At the GGA-PBE level, WSiC2 (#160) shows a formation energy from the elements of 0.28 eV per atom.
According to MACE-MPA-0 (machine-learned potential), zinc-blende GaP (F-43m) has a formation energy from the elements of -0.43 eV per atom. In experiments on GaP (F-43m), the formation enthalpy is -103.2 kJ/mol, or -0.5348 eV/atom (298 K, tin solution calorimetry).
According to PET-OMat-S (machine-learned potential), PdPtGe (#6) has a formation energy from the elements of -0.47 eV per atom.
At the r2SCAN+rVV10 level, TiO2 (#139) (remark: doubtful: it includes the strain energy of another functional's geometry) shows a formation energy from the elements of -3.33 eV per atom. Measurements on TiO2 (phase not stated) find a formation enthalpy of -944 kJ/mol (298 K).
According to PET-OMat-S (machine-learned potential), a two-dimensional (2D) nanosheet of FeSe (#129) (1 layer) (remark: doubtful: it includes the strain energy of another functional's geometry) has a formation energy from the elements of -0.28 eV per atom.
At the r2SCAN+D3(BJ) level, a two-dimensional (2D) nanosheet of VS2 (#164) (1 layer) shows a formation energy from the elements of -0.98 eV per atom.
According to PET-OMat-S (machine-learned potential), Ag2As2S3Te3 (Cm) has a formation energy from the elements of 0.04 eV per atom.
At the GGA-PBEsol level, In4PAs2Sb (#25) shows a formation energy from the elements of -0.15 eV per atom.
At the GGA-PBE level, clinopyroxene MgGeO3 (remark: doubtful: it includes the strain energy of another functional's geometry) shows a formation energy from the elements of -2.10 eV per atom. Measurements on MgGeO3 (phase not stated) find a formation enthalpy of -1208.3 kJ/mol, or -2.5046 eV/atom (298 K).
At the r²SCAN level, In3PAs2 (#44) (remark: doubtful: it includes the strain energy of another functional's geometry) shows a formation energy from the elements of -0.37 eV per atom.
At the GGA-PBE level, SiGe (#166) shows a formation energy from the elements of 0.02 eV per atom.
At the LDA level, a two-dimensional (2D) nanosheet of WMoO6 (#6) (1 layer) (remark: doubtful: it includes the strain energy of another functional's geometry) shows a formation energy from the elements of -2.24 eV per atom.
According to PET-MAD-S 1.6+D3(BJ) (machine-learned potential), rock-salt AgCl (#225) has a formation energy from the elements of -0.66 eV per atom. In experiments on it, the formation enthalpy is -127.1 kJ/mol (298 K).
At the GGA-PBE level, NiPt3GeSi3 (#6) shows a formation energy from the elements of -0.57 eV per atom.
According to GGA-PBEsol, Ga4AlAs5 (#44) has a formation energy from the elements of -0.33 eV per atom.
According to r2SCAN+D4, Bi4SSe5 (C2/m) (remark: doubtful: it includes the strain energy of another functional's geometry) has a formation energy from the elements of -0.45 eV per atom.
According to PET-OMAD-S+D3(BJ) (machine-learned potential), Y5InN6 (#12) has a formation energy from the elements of -1.67 eV per atom.
According to BLYP, Y2Sc5N7 (#12) (remark: doubtful: it includes the strain energy of another functional's geometry) has a formation energy from the elements of -1.83 eV per atom.
At the GGA-PBE level, CoSnO3 (R3c) (remark: not the ground state) shows a formation energy from the elements of -1.20 eV per atom.
At the rSCAN level, LiMgVO4 (Cmcm) (remark: doubtful: it includes the strain energy of another functional's geometry) shows a formation energy from the elements of -2.76 eV per atom.
According to MACE-MPA-0 (machine-learned potential), Y4S5O (#18) has a formation energy from the elements of -2.28 eV per atom.
According to GGA-PBE, Sc3CdAg2Sn3 (#38) (remark: doubtful: it includes the strain energy of another functional's geometry) has a formation energy from the elements of -0.40 eV per atom.
At the LDA level, Mg2CdZn3O6 (#146) (remark: doubtful: it includes the strain energy of another functional's geometry) shows a formation energy from the elements of -2.01 eV per atom.
At the rev-vdW-DF2 level, polar orthorhombic ZrO2 (remark: doubtful: it includes the strain energy of another functional's geometry) shows a formation energy from the elements of -3.67 eV per atom. Experimentally, ZrO2 (monoclinic, P21/c) has a formation enthalpy of -1094.3 kJ/mol (298 K).